{"formula": "Sc2O2Se", "sg": "P-3m1", "xc": "DFT-HSE06", "calculated Eg [eV]": 2.10}
{"formula": "KZn2BS3Cl2", "sg": "R32", "xc": "r2SCAN+D3(BJ)-ATM", "remark": "doubtful", "mh* (harmonic average over directions) [m0]": 1.018}
{"formula": "scandium gallium aluminum nitride ScGaAlN3", "sg": "I4mm", "xc": "vdW-DF-C09", "ΔHf [eV/atom]": -1.45}
{"formula": "zirconium antimonide Zr3Sb", "sg": "Pmmn", "xc": "DFT-HSE06", "remark": "doubtful: it includes the strain energy of another functional's geometry", "ΔHf [eV/atom]": -0.44}
{"formula": "titanium niobium carbide Ti2NbC", "sg": "C2/m", "xc": "MACE-MPA-0 (machine-learned potential)", "lowest zone-centre optic mode frequency (negative when imaginary) [cm-1]": 86.86}
{"formula": "W-Nb-Mo compound W4Nb3Mo", "sg": "Cm", "case": "(001) biaxial strain, ε = +1.5%", "xc": "DFT-HSE06", "density of states within about 0.2 eV of the Fermi energy [states/eV per atom]": 0.424, "E(ε) − E(0) [meV atom⁻¹]": 8.582, "average in-plane normal stress (+ tensile, − compressive) [GPa]": 5.615}
{"formula": "copper titanium telluride Cu4TiTe4", "sg": "I-42m", "xc": "DFT-PBEsol", "lowest zone-centre optic mode frequency (negative when imaginary) [cm-1]": 61.76}
{"formula": "Zn5SeTe4", "sg": "R3m", "xc": "Stillinger-Weber (force field)", "lowest zone-centre optic mode frequency (negative when imaginary) [cm-1]": 36.15}
{"formula": "CaMg2NSb", "sg": "P4/mmm", "xc": "DFT (LDA)", "ΔHf [eV/atom]": -0.97}
{"formula": "Zr-Sc-Ru-Au compound Zr3Sc3Ru2Au4", "sg": "I4/mmm", "xc": "DFT-r2SCAN", "density of states within about 0.4 eV of the Fermi energy [states/eV per atom]": 0.718, "G_VRH [GPa]": 44.96, "isotropic Young's modulus in the Voigt–Reuss–Hill (VRH) scheme [GPa]": 122.1, "elastic modulus C11 [GPa]": 201.2, "elastic modulus C12 [GPa]": 111.0, "elastic modulus C13 [GPa]": 118.2}
{"formula": "magnesium cadmium oxide Mg3CdO4", "sg": "P4/nmm", "xc": "SOGGA", "mh* (harmonic average over directions) [m0]": 0.635}
{"formula": "copper tin sulfide Cu2SnS3", "sg": "Imm2", "case": "under an applied pressure of 3 GPa", "xc": "DFT-HSE06", "remark": "without LO-TO splitting", "highest Γ-point phonon frequency [cm-1]": 387}
{"formula": "magnesium cadmium zinc selenide MgCdZn2Se4", "sg": "P3m1", "xc": "DFT-HSE06", "calculated Eg [eV]": 2.05}
{"formula": "hafnium tantalum silicide HfTaSi2", "sg": "P4/mmm", "xc": "HSE12", "calculated Eg [eV]": 0.00}
{"formula": "Mg2Zn2STe3", "sg": "Pmm2", "case": "+3% uniaxial strain along [100]", "xc": "DFT-PBEsol", "volume [Å³/atom]": 28.2}
{"formula": "ZnSnAsSb", "sg": "Cc", "xc": "DFT-r2SCAN", "remark": "without LO-TO splitting", "highest Γ-point phonon frequency [cm-1]": 230}
{"formula": "magnesium cadmium zinc sulfide MgCdZnS3", "sg": "P1", "xc": "TASK", "mh* (harmonic average over directions) [m0]": 0.583}
{"formula": "niobium molybdenum nitride NbMoN", "sg": "P4/nmm", "xc": "DFT-PBEsol", "calculated Eg [eV]": 0.00}
{"formula": "B2 NiMn", "case": "+1.6% uniaxial strain parallel to [110]", "xc": "DFT (LDA)", "density of states within about 0.2 eV of the Fermi energy [states/eV per atom]": 0.782, "mean Fermi velocity ⟨vF⟩ [10⁵ m/s]": 3.294, "spin polarization around the Fermi energy [%]": -63.95, "largest single-site spin moment (m_max) [μB]": 3.359}
{"formula": "Sc-Ni-Zn compound Sc3Ni2Zn", "sg": "P4/mmm", "case": "(100) biaxial strain, ε = +2.4%", "xc": "DFT-PBEsol", "density of states within about 0.2 eV of the Fermi energy [states/eV per atom]": 0.727, "E(ε) − E(0) [meV atom⁻¹]": 9.187, "average in-plane normal stress (+ tensile, − compressive) [GPa]": 3.611}
{"formula": "Ag-In-Sn compound AgInSn", "sg": "Ima2", "xc": "vdW-DF-C09", "volume [Å³/atom]": 22.9}
{"formula": "barium tin tungsten oxide BaSnWO6", "sg": "P312", "case": "keeping the BaPtWO6 lattice", "xc": "DFT-PBEsol", "static dielectric constant": 15.9}
{"formula": "cobalt aluminum germanide Co5Al4Ge", "sg": "P4/mmm", "case": "-0.5% uniaxial strain parallel to [001]", "xc": "DFT-r2SCAN", "remark": "doubtful: the run may have ended in a false, metastable or unconverged electronic or spin state; without LO-TO splitting", "highest Γ-point phonon frequency [cm-1]": 395}
{"formula": "KAlSeTe", "sg": "I2_12_12_1", "case": "+3.6% uniaxial strain parallel to [010]", "xc": "MACE-MPA-0 (machine-learned potential)", "E(ε) − E(0) [meV atom⁻¹]": 4.522, "uniaxial stress (tension positive) [GPa]": 1.224}
{"formula": "Sr-Pt-Al-Ga compound Sr2PtAl2Ga", "sg": "P-6m2", "xc": "DFT-PBEsol", "density of states within about 0.2 eV of the Fermi energy [states/eV per atom]": 0.687}
{"formula": "Ru-Rh-Al compound Ru2RhAl", "sg": "P2/m", "xc": "DFT-HSE06", "remark": "doubtful: it includes the strain energy of another functional's geometry", "ΔHf [eV/atom]": -0.28}
{"formula": "GeO", "sg": "Pmn2_1", "xc": "AFQMC", "cohesive energy Ec [eV/atom]": 4.553}
{"formula": "Nb3Au", "sg": "Pm-3n", "case": "+1% biaxial strain in the (110) plane", "xc": "PET-MAD-S 1.6 (machine-learned potential)", "E(ε) − E(0) [meV atom⁻¹]": 1.588, "average in-plane normal stress (+ tensile, − compressive) [GPa]": 1.488}
{"formula": "Ta-Ag-Au compound Ta10AgAu", "sg": "C2/m", "xc": "PET-OMat-S (machine-learned potential)", "G_VRH [GPa]": 56.44, "isotropic Young's modulus in the Voigt–Reuss–Hill (VRH) scheme [GPa]": 153.9, "max. Γ phonon freq. (computed cell) [cm-1]": 176.9, "formation energy referenced to the Cmmm phases of Ta5Au and Ta5Ag [meV atom⁻¹]": -0.629, "Poisson's ratio (Voigt–Reuss–Hill average)": 0.363, "longitudinal wave speed cL in a polycrystal [km s⁻¹]": 4.030}
{"formula": "Au-Zn-Al compound AuZn2Al6", "sg": "P-62m", "xc": "DFT-PBEsol", "ρ(300 K) [μΩ cm]": 11.0}
{"formula": "SrNbNO2", "sg": "P4mm", "case": "keeping the BaNbNO2 lattice", "xc": "DD-RSH-CAM", "calculated lowest direct band-gap energy E_dir [eV]": 4.201, "experiment": "unstrained SrNbNO2 (alloy, I4/mcm): band gap = 1.9 eV (optical absorption edge)"}
{"formula": "Ru3CdAl4", "sg": "Pmmm", "xc": "DFT-HSE06", "calculated Eg [eV]": 0.00}